We ran HSE06@PBE on ordered W₀.₅Mo₀.₅Se₂ (#51) (+2% biaxial strain in the (100) plane) and found that its theoretical band-gap energy is 1.16 eV. Experimentally, W0.5Mo0.5Se2 (monolayer, P63/mmc) has an optical gap of 1.57 eV (monolayer, 300 K, photoluminescence).
We ran LDA on Ti₂CS₂ (#139) (at 2 GPa) and found that its theoretical band-gap energy is 0.00 eV.
We ran HSE06@PBE on Zn4S3Se (P3m1) and found that its theoretical band-gap energy is 2.93 eV.
We ran PBE0@PBE on CdZnSeTe (#25) and found that its theoretical band-gap energy is 2.13 eV.
When Al2PAs (P-4m2) is calculated with B3PW91, the theoretical band-gap energy is 2.55 eV.
We ran PBEsol on Pd4GeTi (P-6m2) (at 9 GPa) and found that its theoretical band-gap energy is 0.00 eV.
We ran LDA on Ti₂V₂CN (#12) (+1% biaxial strain in the (001) plane) and found that its theoretical band-gap energy is 0.00 eV.
When CsCl-type IrGa (Pm-3m) is calculated with HSEsol, the theoretical band-gap energy is 0.00 eV.
We ran HSE06@PBE on 8H-ZnS and found that its theoretical band-gap energy is 3.40 eV. When ZnS (P63mc) is measured, the band gap is 3.83 eV (8H).
We ran PBE on PbGeCO (#160) and found that its theoretical band-gap energy is 0.00 eV.
When a two-dimensional structure of GeSe (+2.25% uniaxial strain along a shortest lattice vector, other dimensions held) is calculated with HSE06@PBE, the theoretical band-gap energy is 1.34 eV.
We ran PBE0@PBE on SnGe7Se8 (Cm) (+2.4% biaxial strain in the (001) plane) and found that its theoretical band-gap energy is 2.23 eV.
We ran PBE on BaLi2S2 (P-3m1) and found that its theoretical band-gap energy is 2.81 eV.
We ran HSE06@PBE on wurtzite ZnSe (P63mc) (-0.8% uniaxial strain along [0001]) and found that its theoretical band-gap energy is 2.20 eV. In experiments on unstrained ZnSe (wurtzite, P63mc), the band gap is 2.8 eV (0 K, direct).
We ran HSE06@PBE on GeSi₂N₄ (#11) (+2% biaxial strain in the (001) plane, other dimensions held) and found that its theoretical band-gap energy is 4.52 eV.
When Hf3Si3N8 (Pm) is calculated with HSEsol, the theoretical band-gap energy is 3.34 eV.
When WS₂ (#194) is calculated with GW (G0W0@PBE), the theoretical band-gap energy is 1.37 eV. In the lab, it shows a band gap of 1.35 eV (layer-type).
We ran HSE06@PBE on CaCO₃ (#62) (-1.6% biaxial strain in the (001) plane) and found that its theoretical band-gap energy is 6.95 eV.
We ran HSE06 on ordered Sn₀.₁₂₅Si₀.₃₇₅Ge₀.₅ (#215) and found that its theoretical band-gap energy is 0.82 eV.
We ran LDA on W₃Nb₂ (#69) and found that its theoretical band-gap energy is 0.00 eV.
We ran PBE+D3(BJ) on MoSeS (#164) (+1.2% biaxial strain in the (0001) plane) and found that its theoretical band-gap energy is 0.55 eV. When MoSeS (P3m1) is measured, the optical gap is 1.78 eV (film, 1 layer, 0 K, photoluminescence of the neutral exciton).
We ran PBE on SnSi₅ (#119) and found that its theoretical band-gap energy is 0.30 eV.
We ran HSE06 on a two-dimensional structure of CdF₂ and found that its theoretical band-gap energy is 5.90 eV.
We ran LDA on ScBiFe2O6 (R3) (-4.5% biaxial strain in the (0001) plane) and found that its theoretical band-gap energy is 0.00 eV.
When ZrTiSiGe (#25) is calculated with r²SCAN+rVV10, the theoretical band-gap energy is 0.00 eV.
When FePtNi₂ (#187) (-2.4% uniaxial strain along [1-100]) is calculated with AM05, the theoretical band-gap energy is 0.00 eV.
When SrHgBi (#194) is calculated with LAK, the theoretical band-gap energy is 0.00 eV.
When ordered Al₀.₅In₀.₅N (#156) is calculated with HSE06, the theoretical band-gap energy is 2.20 eV. Experiment gives Al0.5In0.5N (alloy, wurtzite, P63mc) an optical gap of 2.56 eV (film, sputtered on sapphire, degenerate n-type 10^20-10^21 cm-3, Burstein-Moss shifted).
When Pb₂ZrTiO₆ (#99) is calculated with B3LYP, the theoretical band-gap energy is 4.01 eV.
When Sn₂Pt₂S₇Se (#8) (+3% uniaxial strain along [100]) is calculated with PBE+D3(BJ), the theoretical band-gap energy is 0.87 eV.
When K₂TaNbO₆ (#160) (+3% biaxial strain in the (0001) plane) is calculated with HSE06, the theoretical band-gap energy is 3.84 eV. As measured, unstrained KTa0.5Nb0.5O3 (alloy) has a band gap of 3.6 eV.
When Ga₅BAs₆ (#156) (+1.5% biaxial strain in the (10-10) plane) is calculated with PBEsol, the theoretical band-gap energy is 0.00 eV.